Computed values

Q: What does DFT (r2SCAN) give for Cl$_{2}$Co$_{2}$O$_{5}$Sr$_{3}$ (space group I4/mmm)?
A: The magnetization M is 0.00 μB per atom.

Task: estimate the r²SCAN+rVV10 result for Be$_{4}$P$_{2}$Se (space group I-4m2).
Answer: calculated E$_{g}$ (direct) 1.81 eV

Task: estimate the DFT (r2SCAN) result for rubidium hexafluorotitanate (space group P6$_{3}$mc).
Answer: mass per unit volume 3.69 g/cm3, E$_{compound}$ − E$_{competing}$ phases 8 meV/atom and cohesive energy per atom 4.80 eV per atom
In the lab, Rb2TiF6 (P-3m1) shows a density of 3.6 g/cm³.

Task: estimate the DFT (r2SCAN) result for YAsOSe2 (space group P2/c).
Answer: mean atomic volume 22.0 Å^3/atom

Q: What does DFT (r2SCAN) give for AsTeY (space group P4/nmm)?
A: The magnetization M is 0.00 μB per atom.

Task: estimate the hybrid DFT (HSE06) result for AuRbS$_{3}$ (space group C2/c).
Answer: calculated E$_{g}$ (direct) 1.42 eV

Task: estimate the r²SCAN+U result for Cr$_{3}$Ga$_{2}$O$_{8}$ (space group P1).
Answer: E$_{f}$ -2.18 eV per atom

Q: What does DFT (r2SCAN) give for O$_{3}$RbRu (space group R-3)?
A: The magnetization M is 0.00 μB per atom.

Q: What does DFT (r2SCAN) give for BOs$_{2}$Si (space group Pnma)?
A: The density of states at the Fermi energy is 0.393 per eV per atom.

Task: estimate the hybrid DFT (HSE06) result for AlNaS$_{6}$Sn$_{2}$ (space group Fdd2).
Answer: calculated E$_{g}$ 3.22 eV

Task: estimate the hybrid DFT (HSE06) result for BaMgF4 (space group Cmc21).
Answer: calculated E$_{g}$ (direct) 9.44 eV
When BaMgF4 (Cmc21) is measured, the optical gap is 9.5 eV (absorption onset from transmission and excitation spectra).

Q: What does DFT (PBE) give for CoLuS (space group F-43m)?
A: The E$_{f}$ is -0.62 eV per atom.